{"compound": "NaBe4Sb3", "space_group": "R-3m, no. 166", "method": "r2SCAN", "density [g/cm³]": 4.330, "mean distance to the nearest neighbour [Å]": 2.534, "lattice constant a [Å]": 4.097, "lattice constant c [Å]": 33.59, "mean distance from the Sb site to its first shell of neighbours [Å]": 2.535}
{"compound": "MnFeIr2", "space_group": "I-4m2, no. 119", "method": "r2SCAN", "density [g/cm³]": 15.20, "mean distance to the nearest neighbour [Å]": 2.628, "lattice constant a [Å]": 3.717, "lattice constant c [Å]": 7.831, "mean distance from the Mn site to its 12 nearest neighbours [Å]": 2.676}
{"compound": "Sn4Se5S", "space_group": "P2/m, no. 10", "method": "r2SCAN+D3(BJ)", "density [g/cm³]": 5.872, "mean distance to the nearest neighbour [Å]": 2.754, "lattice constant a [Å]": 6.886, "lattice constant b [Å]": 3.966, "lattice constant c [Å]": 9.605, "β of the conventional cell [°]": 103.5}
{"compound": "W2NbIr", "space_group": "P42/mmc, no. 131", "method": "r2SCAN", "density [g/cm³]": 16.97, "mean distance to the nearest neighbour [Å]": 2.586, "lattice constant a [Å]": 5.053, "lattice constant c [Å]": 5.002, "mean distance from the W site to its 14 nearest neighbours [Å]": 2.925}
{"compound": "RbInAsH", "space_group": "P3m1, no. 156", "method": "r2SCAN", "density [g/cm³]": 4.360, "mean distance to the nearest neighbour [Å]": 2.277, "lattice constant a [Å]": 4.348, "lattice constant c [Å]": 6.424, "mean distance from the In site to its first shell of neighbours [Å]": 1.825}
{"compound": "Mo2AlC MAX phase", "space_group": "P63/mmc", "method": "r2SCAN", "density [g/cm³]": 7.264, "mean distance to the nearest neighbour [Å]": 2.279, "lattice constant a [Å]": 3.006, "lattice constant c [Å]": 13.48, "mean distance from the Mo site to its 3 nearest neighbours [Å]": 2.114}
{"compound": "anti-ThCr2Si2-type Er2BiO2", "method": "PBEsol", "density [g/cm³]": 9.604, "mean distance to the nearest neighbour [Å]": 2.467, "lattice constant a [Å]": 3.784, "lattice constant c [Å]": 13.90, "mean distance from the Er site to its 4 nearest neighbours [Å]": 2.191, "experimental value": "a = 3.845 Å (powder)"}
{"compound": "HgZn3Se4", "space_group": "R3m, no. 160", "method": "HSE06", "density [g/cm³]": 6.000, "mean distance to the nearest neighbour [Å]": 2.488, "lattice constant a [Å]": 4.107, "lattice constant c [Å]": 40.50, "mean distance from the Hg site to its 4 nearest neighbours [Å]": 2.625}
{"compound": "W3Cu", "space_group": "Pm-3n, no. 223", "method": "r2SCAN", "density [g/cm³]": 17.12, "mean distance to the nearest neighbour [Å]": 2.534, "lattice constant a [Å]": 4.923, "mean distance from the Cu site to its 12 nearest neighbours [Å]": 2.752}
{"compound": "CdGa2GeO6", "space_group": "P-3m1, no. 164", "method": "r2SCAN+D3(BJ)", "density [g/cm³]": 6.043, "mean distance to the nearest neighbour [Å]": 1.902, "lattice constant a [Å]": 3.065, "lattice constant c [Å]": 14.20, "mean distance from the Ge site to its 6 nearest neighbours [Å]": 1.977}
{"compound": "GaAs2", "space_group": "Pa-3, no. 205", "method": "r2SCAN", "density [g/cm³]": 5.931, "mean distance to the nearest neighbour [Å]": 2.447, "lattice constant a [Å]": 6.265, "mean distance from the Ga site to its 6 nearest neighbours [Å]": 2.635}
{"compound": "LiAuO2", "space_group": "Cmcm, no. 63", "method": "r2SCAN", "density [g/cm³]": 7.875, "mean distance to the nearest neighbour [Å]": 2.038, "lattice constant a [Å]": 3.265, "lattice constant b [Å]": 10.62, "lattice constant c [Å]": 5.738, "mean distance from the Li site to its 6 nearest neighbours [Å]": 2.275}
{"compound": "SrMnGe", "space_group": "P4/nmm, no. 129", "method": "PBEsol", "density [g/cm³]": 5.015, "mean distance to the nearest neighbour [Å]": 2.661, "mean distance from Ge to its 4 nearest neighbours [Å]": 2.418}
{"compound": "LaCuC2", "space_group": "Amm2, no. 38", "method": "PBEsol", "density [g/cm³]": 6.702, "mean distance to the nearest neighbour [Å]": 1.877, "lattice constant a [Å]": 3.953, "lattice constant b [Å]": 4.528, "mean distance from the Cu site to its 4 nearest neighbours [Å]": 2.024}
{"compound": "WTi2Si6", "space_group": "C222, no. 21", "method": "r2SCAN", "density [g/cm³]": 6.029, "mean distance to the nearest neighbour [Å]": 2.535, "lattice constant a [Å]": 4.689, "lattice constant b [Å]": 8.118, "lattice constant c [Å]": 6.485, "mean distance from the Ti site to its 10 nearest neighbours [Å]": 2.648}
{"compound": "TiCu2Zn", "space_group": "Fm-3m", "method": "PBEsol", "density [g/cm³]": 7.731, "mean distance to the nearest neighbour [Å]": 2.559, "lattice constant a [Å]": 5.911, "mean distance from the Ti site to its 8 nearest neighbours [Å]": 2.559}